Simulation summary

We ran r2SCAN meta-GGA on rhombohedral ScAu2Sn (space group #166) (remark: doubtful: it includes the strain energy of another functional's geometry) and found that its enthalpy of formation is -0.58 eV/atom.

We ran WC on Sr3Al3Ge2TaO14 (space group P321) (remark: doubtful: it includes the strain energy of another functional's geometry) and found that its enthalpy of formation is -2.82 eV/atom.

We ran PET-OMAD-S (machine-learned potential) on tetragonal Sc2ZrPd (space group #123) (remark: without LO-TO splitting) and found that its ω_max(Γ) is 225 cm-1.

We ran r2SCAN+D3(BJ) on Sn3ZrS3Se5 (space group Cm) and found that its cell volume per atom is 25.0 Å^3/atom.

We ran GW (G₀W₀@r2SCAN) on tetragonal K2NaGeOF5 (space group #107) (+2.25% biaxial strain parallel to (110), zero out-of-plane strain) and found that its theoretical bandgap is 7.15 eV.

We ran DFT (PBEsol) on cubic SrPb3 (space group #221) and found that its cell volume per atom is 30.1 Å^3/atom. Measurements on SrPb3 (P4/mmm) find a volume of 30.84 Å³/atom (diffraction).

We ran LDA+U on triclinic NiCO5 (space group #1) (FM configuration) and found that its total magnetic moment per atom is 0.29 Bohr magnetons per atom.

We ran SOGGA on hexagonal PuS (space group #194) (optimized from the NiAs prototype) and found that its cell volume per atom is 21.1 Å^3/atom. As measured, PuS (Fm-3m) has a volume of 21.21 Å³/atom (diffraction).

We ran DFT (PBEsol) on Ni2Cu (space group P-3m1) (-0.75% biaxial strain in the (0001) plane) and found that its strain perpendicular to the (0001) plane is 0.477 %.

We ran r2SCAN+rVV10 on rhombohedral graphite (C) (space group #166) (uniaxial strain ε = -2% along [0001]) and found that its E_strain is 0.644 meV/atom and its uniaxial normal stress (compression negative) is -0.960 GPa.

When tetragonal CaPt2AlSn (space group #129) is calculated with HSE06 hybrid DFT, the electronic DOS in a window of about ±0.2 eV centered on the Fermi energy is 0.390 states/eV per atom.

When monoclinic ordered Mg0.2Hg0.4Zn0.4Te (space group #5) is calculated with r2SCAN meta-GGA, the cell volume per atom is 32.3 Å^3/atom.

We ran r2SCAN+rVV10 on monoclinic MnIrO4 (space group #10) (+2% biaxial strain parallel to (100), zero out-of-plane strain) (remark: doubtful) and found that its ⟨d_NN⟩ is 1.951 angstrom, its d_min(Mn–first shell) is 1.927 angstrom and its d_max from Mn to its first coordination shell is 1.961 angstrom.

We ran GW (G₀W₀@PBE) on tetragonal CaZrPb2O6 (space group #99) (using the CaTiPb2O6 cell parameters) and found that its theoretical minimum direct band gap is 2.756 eV.

We ran DFT (PBEsol) on monoclinic AgCuO2 (space group #14) and found that its reflectivity R(λ = 589 nm) is 50.90 %, its refractive index at a wavelength of 589 nm is 2.273, its extinction coefficient k at 589 nm is 2.793, its refractive index at a wavelength of 193 nm is 1.536 and its extinction coefficient k at 193 nm is 1.131.

When rhombohedral Cd3Sn2SSe4 (space group #160) is calculated with r2SCAN meta-GGA, the hole conductivity effective mass (directional harmonic mean) is 0.899 mₑ.